Calculated properties

DFT (r2SCAN) run on BaB4N5H [P21/c] finished: mean atomic volume = 12.9 Å3/atom
DFT (r2SCAN) run on Ni3AuN [P63/mmc] finished: mean atomic volume = 11.1 Å3/atom
r2SCAN+rVV10 run on La27BiAs26 [Pm-3m] finished: mean atomic volume = 26.1 Å3/atom
DFT (r2SCAN) run on Hf2Sb [C2/m] finished: mean atomic volume = 22.4 Å3/atom
r2SCAN+rVV10 run on Tb6PtI10 [P-1] finished: mean atomic volume = 37.2 Å3/atom
DFT (r2SCAN) run on Ti16Os16Ir16Ga15Ge [Cm] finished: mean atomic volume = 14.2 Å3/atom
DFT (r2SCAN) run on BaPbF6 [R-3] finished: mean atomic volume = 15.1 Å3/atom; vs measured: BaPbF6 (R-3m): volume = 15.08 Å³/atom (diffraction)
r2SCAN+rVV10 run on defect pyrochlore TlNbO3 finished: mean atomic volume = 15.0 Å3/atom